Simulation summary

Compound	Symmetry	Functional	Result	experiment
Ga₂SiSe	I4̄2d	r²SCAN	theoretical lowest direct bandgap 1.50 eV	-
scheelite-type barium molybdate	-	HSE	theoretical lowest direct bandgap 5.59 eV; theoretical SOC-corrected band gap 5.58 eV	band gap 4.43 eV (Urbach fit of absorption edge), optical gap 4.47 eV (scheelite, powder, ball-milled 30 min at 850 rpm, crystallite size 27 nm, UV-Vis absorption)
HgCd₄S₅	R3m	HSE	theoretical lowest direct bandgap 1.54 eV	-
Cs₂VF₅	Pnma	r2SCANh	theoretical lowest direct bandgap 2.68 eV; D_calc 4.60 g cm⁻³; E_compound − E_competing phases 6 meV per atom	-
thallium hexafluoroaluminate	R3̄	HSE	theoretical lowest direct bandgap 5.23 eV	-
Ba5(BO3)3Cl	C2221	PBE0	theoretical lowest direct bandgap 6.21 eV; D_calc 4.823 g cm⁻³; E_compound − E_competing phases -11 meV per atom	-
Mg4TeS3	Pm-3m	HSE	theoretical lowest direct bandgap 2.67 eV	-
Na2Mg(SO4)2·4H2O	P21/c	HSE	theoretical lowest direct bandgap 7.40 eV	-